Calculated properties

Calculations on AuCd3CsTe4 (space group I-4m2, No. 119) with r2SCAN+rVV10 yield a V/N of 36.5 Å3/atom. With r2SCAN+rVV10, we obtain for PdSe2 (space group C2/c) a V/N of 20.4 Å3/atom. Experimentally, PdSe2 (Pbca) has a volume of 21.20 Å³/atom (diffraction). With DFT (r2SCAN), we obtain for Mn2Ca5Na4Te9 (space group C2/m, No. 12) a V/N of 30.6 Å3/atom. Calculations on rubidium polyphosphate (RbPO3) (space group Cmcm, No. 63) with DFT (r2SCAN) yield a V/N of 18.7 Å3/atom. As measured, RbPO3 (P21/c) has a volume of 16.50 Å³/atom (diffraction). Calculations on TcP4 (space group P-1, No. 2) with DFT (r2SCAN) yield a V/N of 15.9 Å3/atom. With DFT (r2SCAN), we obtain for AlTi2Hf (space group P4/mmm, No. 123) a V/N of 17.8 Å3/atom. With DFT (PBE), we obtain for CrMnSe2 (space group P-3m1, No. 164) a V/N of 18.4 Å3/atom. Calculations on LiSiON (space group R3m, No. 160) with hybrid DFT (HSE06) yield a V/N of 9.5 Å3/atom. Calculations on CePbBa2O6 (space group P21/c, No. 14) with DFT (r2SCAN) yield a V/N of 16.4 Å3/atom. Calculations on Ta2Ti5Be3N9 (space group R3m, No. 160) with DFT (PBE) yield a V/N of 9.2 Å3/atom. Calculations on Mg2PCl (space group R-3m) with r2SCAN+rVV10 yield a V/N of 19.9 Å3/atom. Calculations on Nb2ZrCoS6 (space group P6322, No. 182) with DFT (r2SCAN) yield a V/N of 18.2 Å3/atom. With DFT (PBE), we obtain for Bi2Mg2Ca (space group P-3m1, No. 164) a V/N of 30.7 Å3/atom. Experiment gives it a volume of 29.76 Å³/atom (diffraction). With DFT (r2SCAN), we obtain for germanium disulphide (GeS2) (space group Fdd2, No. 43) a V/N of 26.8 Å3/atom. Experimentally, it has a volume of 24.82 Å³/atom (diffraction). Calculations on SrBeCm2O5 (space group C2, No. 5) with DFT (r2SCAN) yield a V/N of 12.7 Å3/atom. Calculations on CsAu2Sb (space group P4/nmm) with r2SCAN+rVV10 yield a V/N of 33.4 Å3/atom.